First-principles data

| Formula | Space group | Case | Functional | Remark | Result | experiment |
|---|---|---|---|---|---|---|
| UCuGa | P63/mmc | (11-20) surface, 6.9 Å film | DFT (r2SCAN) | - | specific surface energy 1.48 J m-2 | - |
| Fe11Si5 | Pm-3m, #221 | Pb(Si) (site 3 of 3), substituted fraction x = 1/10 | DFT-PBEsol | - | mean density of states in a window of roughly ±0.4 eV centred on EF 0.819 states/eV per atom; spin polarization near the Fermi level 32.72 %; total spin magnetic moment of the cell 24.86 μB; highest spin magnetic moment among all atomic sites 2.634 μB | - |
| Mg3Hf3Zr | P63/m, #176 | - | PET-MAD-S 1.6 (machine-learned potential) | - | minimum optical phonon frequency ω_min at the Γ point (imaginary modes negative) 65.07 cm⁻¹ | - |
| MgHgSe2 | Cm, #8 | - | hybrid DFT (HSE06) | - | volume per atom 27.8 Å^3/atom | - |
| rock-salt GaN | Fm-3m | Al substituting for Ga, 12.5% Al | GW (G0W0@r2SCAN) | - | calculated largest Eg near the Fermi energy 2.048 eV; calculated gap between the highest occupied and lowest unoccupied levels 2.048 eV | undoped GaN (hexagonal): band gap = 3.51 eV (direct, extrapolated to 0 K) |
| Zr6CoSn2 | P-62m | neutral Co-on-Zr antisite (14-fold site), 27-atom cell | hybrid DFT (HSE06) | - | spin polarization near the Fermi level 7.44 %; total spin magnetic moment of the cell 3.273 μB; highest spin magnetic moment among all atomic sites 2.087 μB | - |
| HfSSe | Cm, #8 | - | B3PW91 | - | calculated E_gap 1.73 eV | - |
| Ti4InGeC2 | P-6m2, #187 | (11-20) face, 6.2 Å thick film | DFT-PBEsol | - | specific surface energy 2.50 J m-2 | - |
| CdZn4S5 | Cm, #8 | Vac(S)[0] (site 2 of 5), 30-atom simulation cell | evGW0@r2SCAN | - | calculated largest Eg near the Fermi energy 3.211 eV; calculated gap between the highest occupied and lowest unoccupied levels 3.211 eV | CdZn4S5 (alloy, F-43m): band gap = 3.25 eV (film, 190 nm, optical absorption) |
| NbMo3S3Se5 | Cm, #8 | N(S) (next to 2 Mo and 1 Nb), substituted fraction x = 1/6 | HSE06+D3(BJ) | doubtful: the average over energy may be far from the value at the Fermi level itself, and can even change the other way | mean density of states in a window of roughly ±0.4 eV centred on EF 0.193 states/eV per atom | - |
| YCuO3 | Pnma, #62 | - | DFT (r2SCAN) | - | a 6.213 Å; lattice constant b 6.965 Å; c lattice constant 5.197 Å | - |
| Pb4MgSe5 | I4, #79 | - | DFT (r2SCAN) | - | conduction-band effective mass 0.22 mₑ | - |
| V3Au2 | I4/mmm | (110) surface, 6.5 Å film | DFT (r2SCAN) | - | mean density of states in a window of roughly ±0.2 eV centred on EF 0.699 states/eV per atom | - |
| Ba5Co5O14 | P-3m1, #164 | La(Ba) (6-fold site), substituted fraction x = 1/5 | hybrid DFT (HSE06) | - | calculated gap between the highest occupied and lowest unoccupied levels 0.000 eV; total spin magnetic moment of the cell 10 μB; highest spin magnetic moment among all atomic sites 3.023 μB | - |
| Rb4SSe | P4/mmm | - | PET-OMat-S+D3(BJ) (machine-learned potential) | without LO-TO splitting | ω_max(Γ) 158 cm⁻¹ | - |
| Mg2CoWO6 | R3, #146 | Li(Mg) (site 1 of 2), substituted fraction x = 1/8 | MS-PBEl | - | total spin magnetic moment of the cell 13 μB; highest spin magnetic moment among all atomic sites 2.948 μB | - |